We ran HISS on a neutral Mn-site vacancy (site 1 of 2) in Cs2Mn3Se4 (Ibam, no. 72) (36-atom cell) (remark: not the ground state) and found that its calculated largest energy gap near the Fermi level is 2.591 eV, its total spin magnetic moment of the cell is 53 Bohr magnetons and its maximum local spin moment is 4.613 Bohr magnetons.

When Na substituting for Ag in AgBC4N4 (P-43m) (1 in 4) is calculated with AM05, the calculated largest energy gap near the Fermi level is 4.414 eV and the calculated E_LUMO − E_HOMO is 4.414 eV.

When orthorhombic silicon disulfide is calculated with r²SCAN+rVV10, the calculated largest energy gap near the Fermi level is 2.957 eV and the calculated E_LUMO − E_HOMO is 2.957 eV.

When TiAl2Cl8 (C2/c) is calculated with r2SCAN, the calculated largest energy gap near the Fermi level is 3.148 eV and the calculated E_LUMO − E_HOMO is 1.092 eV.

We ran HSE06 on a P dopant on a Te site in KMgTlSiTe4 (I222, no. 23) (1 in 16) and found that its calculated largest energy gap near the Fermi level is 1.183 eV, its calculated E_LUMO − E_HOMO is 0.954 eV, its total spin magnetic moment of the cell is 1 Bohr magnetons and its maximum local spin moment is 0.380 Bohr magnetons.

When Pt3SnSeS7 (Cm) is calculated with HSE06+D3(BJ), the calculated largest energy gap near the Fermi level is 1.035 eV and the calculated E_LUMO − E_HOMO is 1.035 eV.

When the neutral Hf self-interstitial in HfZr2Pt4Sb4 (I-42m, no. 121) (33-atom cell) is calculated with HSE06, the calculated largest energy gap near the Fermi level is 0.944 eV and the calculated E_LUMO − E_HOMO is 0.000 eV.

When Cd7HgS6Te2 (P3m1, no. 156) is calculated with HSE06, the calculated largest energy gap near the Fermi level is 0.218 eV and the calculated E_LUMO − E_HOMO is 0.218 eV.

We ran HSE06 on InAlN2 (Pmn2_1, no. 31) and found that its calculated largest energy gap near the Fermi level is 2.222 eV and its calculated E_LUMO − E_HOMO is 2.222 eV. Experiment gives Al0.5In0.5N (alloy, wurtzite, P63mc) an optical gap of 2.56 eV (film, sputtered on sapphire, degenerate n-type 10^20-10^21 cm-3, Burstein-Moss shifted).

We ran HSE06 on a neutral Y-site vacancy in Y2ZrO5 (C2/c, no. 15) (32-atom cell) and found that its calculated largest energy gap near the Fermi level is 3.097 eV, its calculated E_LUMO − E_HOMO is 1.841 eV, its total spin magnetic moment of the cell is 3 Bohr magnetons and its maximum local spin moment is 0.843 Bohr magnetons.

We ran HSE06 on Lu substituting for Ca in CaCdPH (P63mc) (1 in 8) and found that its calculated largest energy gap near the Fermi level is 1.701 eV and its calculated E_LUMO − E_HOMO is 0.000 eV.

When a Hg dopant on a Zn site (site 1 of 3) in 6H-zinc sulfide (P6_3mc, no. 186) (1 in 24) is calculated with r²SCANh, the calculated largest energy gap near the Fermi level is 3.094 eV and the calculated E_LUMO − E_HOMO is 3.094 eV. Experimentally, undoped ZnS (6H, P63mc) has a band gap of 3.84 eV.

We ran LDA on a Cl dopant on a S site in BaLa2S4 (I-42d, no. 122) (1 in 16) and found that its calculated largest energy gap near the Fermi level is 1.982 eV and its calculated E_LUMO − E_HOMO is 0.000 eV.

We ran HSE06 on a Ga dopant on a Ge site in SnGe4SiN8 (F-43m, no. 216) (6.25% Ga) and found that its calculated largest energy gap near the Fermi level is 3.035 eV and its calculated E_LUMO − E_HOMO is 0.000 eV.

When a neutral Al vacancy (site 2 of 4) in GaAl7N8 (Fmm2) (48-atom cell) is calculated with HSE12, the calculated largest energy gap near the Fermi level is 3.488 eV, the total spin magnetic moment of the cell is 1 Bohr magnetons and the maximum local spin moment is 0.522 Bohr magnetons.

When TiS3 (P21/m) is calculated with HISS, the calculated largest energy gap near the Fermi level is 1.477 eV and the calculated E_LUMO − E_HOMO is 1.477 eV. When it is measured, the optical gap is 1.0 eV (rounded literature value).

We ran HSE06 on a Si dopant on a Ti site in rhombohedral barium titanate (7.14% Si) and found that its calculated largest energy gap near the Fermi level is 4.078 eV and its calculated E_LUMO − E_HOMO is 4.078 eV. In the lab, undoped BaTiO3 (P4mm) shows a band gap of 3.4 eV.

We ran GW (G₀W₀@r²SCAN) on a Li dopant on a Si site (site 1 of 2) in coesite (silica) (1 in 8) and found that its calculated largest energy gap near the Fermi level is 4.135 eV and its calculated E_LUMO − E_HOMO is 2.363 eV. In experiments on undoped SiO2 (phase not stated), the band gap is 9.0 eV (indirect).

When Ca substituting for Zn in ilmenite-type ZnSnO3 (R-3) (1 in 8) is calculated with optB88-vdW, the calculated largest energy gap near the Fermi level is 1.827 eV and the calculated E_LUMO − E_HOMO is 1.827 eV. When undoped ZnSnO3 (R-3) is measured, the band gap is 3.7 eV (powder, optical absorption).

We ran DD-r²SCANH on a vanadium dopant on a Mg site in NiAs-type magnesium telluride (P6_3/mmc, no. 194) (1 in 36) (remark: doubtful: the step to a band edge, which was taken from another method's bands, may not hold here) and found that its calculated largest energy gap near the Fermi level is 1.811 eV and its calculated E_LUMO − E_HOMO is 1.811 eV. Experimentally, undoped MgTe (phase not stated) has a band gap of 3.49 eV.

We ran LAK on a Te dopant on an As site (site 3 of 3) in Al7N2As5 (Cm, no. 8) (1 in 10) and found that its calculated largest energy gap near the Fermi level is 0.335 eV and its calculated E_LUMO − E_HOMO is 0.000 eV.

We ran r2SCAN on Si8Ge3Sn5 (P1) and found that its calculated largest energy gap near the Fermi level is 0.306 eV and its calculated E_LUMO − E_HOMO is 0.306 eV.

When a neutral Al antisite on the Sb site (site 6 of 7) in Ga5Al2Sb7 (R3m, no. 160) (42-atom cell) is calculated with HSE06, the calculated largest energy gap near the Fermi level is 0.453 eV and the calculated E_LUMO − E_HOMO is 0.000 eV.

When ScInTe3 (Cc, no. 9) is calculated with PBEsol, the calculated largest energy gap near the Fermi level is 0.369 eV and the calculated E_LUMO − E_HOMO is 0.369 eV.